Computed values

compound & space group & case & functional & remark & result & experimental value \\
\hline
polar orthorhombic (Pca21) ZrO2 with La on 12.5% of the cation sites, Si on 6.25% of the cation sites and compensating vacancies on 3.12% of the O sites & - & stress-free, one quasi-random Zr26La4Si2O62 cell, single domain, axis 1 the long one and 3 along the polarization as counted from fluorite & DFT (LDA) & not checked against measurements; the polar phase is strongly distorted; functionals disagree widely & piezoelectric strain coefficient d$_{33}$ -8.0 pm/V; piezoelectric strain coefficient d33,f of a laterally clamped film, along c -7.94 pm/V & - \\
the reaction (Cp)* → cyclo[CCHCHCHCH]* + H* on Al/Ni-terminated NiAl(110) precovered with 12.8 Al per nm² & - & 0.94 nm² cell & r2SCAN+rVV10//rev-vdW-DF2 & the same calculation in rev-vdW-DF2 missed its lab check on clean surfaces' barriers & reverse activation energy relative to the separately adsorbed products 1.27 eV; coverage-induced shift of the transition-state energy from its clean-surface value, both relative to the gas phase 0.62 eV & - \\
monoclinic AgMo$_6$Te$_6$ & C2/m, monoclinic & r2SCAN structure, axes b < c < a & DFT-HSE06 & without dispersion, so weakly bound layers or chains may lie too far apart & ρ×λ figure of merit (constant mean free path, from the isotropic average of the conductivity tensor) 75.1 ×10⁻¹⁶ Ω m² & - \\
reaction Al(CH$_3$)$_2$Cl* + CoCl$_2$* → Al(CH$_3$)$_2$Cl$_2$* + CoCl* on the Al/Co-terminated CoAl(110) surface & - & - & optB88-vdW//rev-vdW-DF2 & the same calculation in rev-vdW-DF2 missed its lab check; close to its periodic image, so may depend on the cell's size; only an estimate, as no saddle converged & transition-state energy relative to the separately adsorbed reactants 0.21 eV & - \\
gas-phase ion-pair formation e⁻ + AlMe2(OAc) → AlMe(OAc)⁺ + CH3⁻ + e⁻ & - & - & PBE0-D3(BJ)//ωB97X-D3(BJ) & not checked against measurements & thermodynamic threshold energy at 0 K 9.65 eV & - \\
P + Fe system (two neutral atoms in free space) & - & lowest electronic state found, relative to the separate atoms & scalar-relativistic r2SCAN & not checked against measurements & pair interaction energy at an interatomic distance of 0.2 Å 7478.2 eV; pair interaction energy at an interatomic distance of 0.25 Å 4764.0 eV; pair interaction energy at an interatomic distance of 0.3 Å 3114.3 eV; pair interaction energy at an interatomic distance of 0.35 Å 2111.0 eV; pair interaction energy at an interatomic distance of 0.4 Å 1479.6 eV; pair interaction energy at an interatomic distance of 0.45 Å 1063.2 eV & - \\
AlH(N(CH$_3$)$_2$)* on Al-terminated Al$_3$Ti(110) & - & - & rev-vdW-DF2 & - & q$_{ads}$ (Bader) -0.50 e; work function change upon adsorption at one adsorbate per 1.4 nm² -0.25 eV; highest-frequency harmonic mode of the adsorbate 2978 cm⁻¹ & - \\
Ruddlesden-Popper strontium orthotitanate & I4/mmm, tetragonal & - & HSE06 on r2SCAN+rVV10 geometries & - & calculated energy band gap 3.55 eV & band gap = 3.46 eV (K2MgF4-type layered perovskite, powder, diffuse reflectance spectroscopy) \\
α-quartz silica & P3$_2$21, trigonal & hafnium substitutional on silicon neighboring a vacant oxygen site (Hf$_{\mathrm{Si}}$–Va$_{\mathrm{O}}$), net spin 0 μB at charge +2 and 1 μB at charge +1, in a metastable form at charge +1 & DD-r2SCAN & it has rearranged away from the named sites; one charge is never the lowest (negative U); an unsure charge correction & trap level E$_t$ − E$_v$ (2+/+) 6.21 eV; trap depth E$_c$ − E$_t$ (2+/+) 4.37 eV & - \\
reaction TaCp(CO)* → Ta(CO)* + (Cp)* on N-terminated ε-TaN(10-11) & - & - & r2SCAN+rVV10//rev-vdW-DF2 & the same calculation in rev-vdW-DF2 missed its lab check; no saddle, and the path may rise further & top of the proposed energy profile, referenced to the adsorbed reactant 1.59 eV & - \\
twofold-coordinated N with a dangling bond (bonded to two Si) near Si$_3$N$_4$/Al$_{0.25}$Ga$_{0.75}$N interfaces on polar Al$_{0.25}$Ga$_{0.75}$N faces & - & 2.7 Å into the amorphous Si3N4 from interface 1, the metal face, (0001), of Al0.25Ga0.75N against Si3N4, total charge 0, reaction: N• + H2 → N-H + H & HSE06 + transition-state theory with a kT/h prefactor & one path at one site in one model; the dangling bond's spin starts on another atom; the released atom ends up bonded, not free; more than one step, with one saddle converged; not checked against measurements & log10 of the ZPE-corrected forward rate constant in s⁻¹ at 125 °C 10.5; log10 of the ZPE-corrected forward rate constant in s⁻¹ at 400 °C 11.7; log10 of the ZPE-corrected reverse rate constant in s⁻¹ at 125 °C -9.8; log10 of the ZPE-corrected reverse rate constant in s⁻¹ at 400 °C -0.3 & - \\
polar Pca2₁ phase of Hf$_{0.5}$Zr$_{0.5}$O$_2$ with 6.25 cat.% Gd and compensating vacancies on 1.56% of O sites & - & (001) film at -1% biaxial strain, one quasi-random Hf15Zr15Gd2O63 cell & r2SCAN+rVV10 & not checked against measurements & direction-averaged clamped-strain static permittivity 22.3; out-of-plane static dielectric constant at fixed strain 24.6; mean electronic dielectric constant 4.84; static dielectric constant along the long a axis at fixed strain 19.4; ε$_{22}$^S (static) 23.1; κ along the polar axis c (static, fixed strain) 24.6 & - \\
amorphous In-Ga-Zn oxide (In:Ga:Zn = 5:1:6) & - & O atom (neighbours Zn at 2.00 Å (which has 3 O), In at 2.09 Å (5 O), Zn at 2.17 Å (5 O), Zn at 2.19 Å (4 O); 2.9 Å from the defect) at an O vacancy (charge 0; the missing O was bonded to 2 In and 2 Zn; nearest metals In at 1.6 Å, Zn at 1.8 Å, Zn at 2.1 Å, In at 2.3 Å and Ga at 3.7 Å) & DFT-r2SCAN & such values missed their lab check; a learned potential made the glass & oxygen-17 quadrupolar coupling C_Q 5.17 MHz; η (EFG) 0.47 & - \\
hexagonal silicon carbide & P6$_3$mc, hexagonal & Ti_Si at the Si core of the basal-plane 90° Shockley partial dislocation, 4H polytype, Burgers vector 1/3⟨1-100⟩, line along ⟨11-20⟩, glide plane (0001), core structure: glide set, with the single-period reconstruction, one defect per 12.3 Å of line & HSE06 on r2SCAN geometries & the same calculation in r2SCAN missed its lab check in Si & binding energy to the dislocation in charge state 0 (positive = attractive) 0.71 eV & - \\
gas-phase dissociative electron attachment e⁻ + InMe2(iPr) → InMe2 + iPr⁻ & - & - & B2GP-PLYP-D3(BJ)//ωB97X-D3(BJ) & not checked against measurements & thermodynamic threshold energy at 0 K 2.60 eV & - \\
diamond cubic silicon & Fd-3m, cubic & interstitial rhodium (Rh$_{\mathrm{i}}$), net spin 1 μB at charge 0 and 0 μB at charge -1 & HISS & such values missed their lab check & Franck–Condon energy E$_{FC}$ in final charge state 0, from the ground-state geometry of initial charge state -1 0.31 eV; Huang–Rhys factor in charge state 0, starting from the geometry of charge state -1 26; ħω_eff, charge state q = 0, along the 0/-1 configuration coordinate 12 meV; Franck–Condon energy E$_{FC}$ in final charge state -1, from the ground-state geometry of initial charge state 0 0.14 eV; Huang–Rhys factor in charge state -1, starting from the geometry of charge state 0 13; ħω_eff, charge state q = -1, along the 0/-1 configuration coordinate 11 meV & - \\